Task: estimate the rev-vdW-DF2 result for Ge2Ga2Se5 (#164).
Answer: mass per unit volume 5.641 g cm⁻³, ⟨dNN⟩ 2.654 angstrom, a-axis lattice constant 3.835 angstrom, unit-cell edge length c 15.71 angstrom and mean distance between the Se site and its first-shell neighbors 2.730 angstrom

Experiment gives Ga2AlN3 (alloy, P63mc) a band gap of 4.09 eV (film, photoluminescence peak).
Q: What does HSE06@PBE give for Ga2AlN3 (P3m1)?
A: The calculated band gap is 3.65 eV.

Q: What does PBE give for Hf2N2O (Cmc21)?
A: The static εr is 7.1.

Task: estimate the LDA result for SnCsIBr2 perovskite (#123) (+2% uniaxial strain along [110], other dimensions held).
Answer: E(ε) − E(0) 1.411 meV per atom and uniaxial tensile stress (negative in compression) 0.609 GPa

Task: estimate the LDA (VWN) result for CoPd2Si6 (Immm) (on the lattice of CoNi2Si6).
Answer: N(EF) 0.123 states/eV per atom

Task: estimate the PBEsol+D3 result for InCuSe2 (#115) (+1% biaxial strain in the (001) plane).
Answer: frequency of the lowest Γ-point optical mode (negative values denote imaginary frequencies) 49.85 cm-1

As measured, unstrained SrTe (Fm-3m) has a smallest direct gap of 3.6 eV (optical spectroscopy).
Task: estimate the HSE06@PBE result for NaCl-type SrTe (+1.6% biaxial strain in the (001) plane, other dimensions held).
Answer: calculated lowest direct band-gap energy E_dir 3.265 eV

Q: What does PBEsol give for H4MnO2Br2 (#12) (remark: not the ground state)?
A: The largest on-site spin moment is 4.434 μ_B.

Q: What does non-SCC DFTB (tight binding) give for SiO2 (#74) (+0.8% biaxial strain in the (100) plane)?
A: The E(ε) − E(0) is 1.310 meV per atom and the average in-plane stress (σxx + σyy)/2 (tensile > 0) is 1.490 GPa.

Task: estimate the PBEsol result for Cs2CuF6 (Fm-3m) (-3% biaxial strain in the (001) plane) (remark: doubtful).
Answer: smallest first-neighbour distance of fluorine 1.809 angstrom, maximum distance from F to its first-shell neighbors 1.903 angstrom and strain perpendicular to the (001) plane 4.641 %

Q: What does PBEsol give for ordered W0.5Mo0.5O3 (#99)?
A: The calculated band gap is 0.15 eV.

Task: estimate the GLLB-SC result for ordered SrClBr0.5I0.5 (#160).
Answer: hole effective mass mh* harmonically averaged over directions 1.784 mₑ

Q: What does SCAN give for MoRu2Ir2Al4 (P3m1)?
A: The density of states within about 0.2 eV of the Fermi energy is 0.703 states/eV per atom.

Task: estimate the PBEsol result for In5GaP3As3 (#156).
Answer: E_form -0.20 eV per atom

Experimentally, unstrained La2O3 (P-3m1) has a static permittivity of 30 (approximate value).
Q: What does PBE give for hexagonal La2O3 (#164) (-2% uniaxial strain along [0001])?
A: The static εr is 29.0.

Task: estimate the PBEsol result for WMo2Si6 (C222) (+1% biaxial strain in the (010) plane).
Answer: calculated band gap 0.00 eV

Experiment gives GaP0.8As0.2 (alloy, F-43m) a smallest direct gap of 2.44 eV (polycrystal, 1e+17 carriers per cm³, 300 K, electroreflectance).
Q: What does PBE+D3 give for Ga5P4As (I-4)?
A: The calculated lowest direct band-gap energy E_dir is 1.433 eV.

Q: What does HSE06@PBE give for TaLaO4 (#13)?
A: The calculated band gap is 5.87 eV.

Q: What does LAK give for ordered Zr0.5Ti0.5SSe (#156) (remark: doubtful: it includes the strain energy of another functional's geometry)?
A: The E_form is -1.44 eV per atom.

As measured, Ti2O3 (R-3c) has a volume of 10.44 Å³/atom (diffraction).
Task: estimate the PBEsol result for corundum-type Ti2O3 (#167).
Answer: volume per atom 10.2 Å³ per atom

Q: What does PBE give for SnRuSr2O6 (#87) (at 2.5 GPa)?
A: The density of states within about 0.2 eV of the Fermi energy is 0.487 states/eV per atom, the spin polarization around the Fermi energy is -99.88 % and the largest on-site spin moment is 1.321 μ_B.

Task: estimate the LDA result for ordered Ba0.5Sr0.5TeO3 (#6) (+3% biaxial strain in the (001) plane, other dimensions held).
Answer: average in-plane stress (σxx + σyy)/2 (tensile > 0) 3.746 GPa

Task: estimate the LDA result for ordered Mg0.5Cd0.5Se (#156) (on the lattice of MgCdS2).
Answer: calculated lowest direct band-gap energy E_dir 1.542 eV

Q: What does PBEsol give for ordered CdS0.5Se0.5 (#123)?
A: The E_form is -0.49 eV per atom.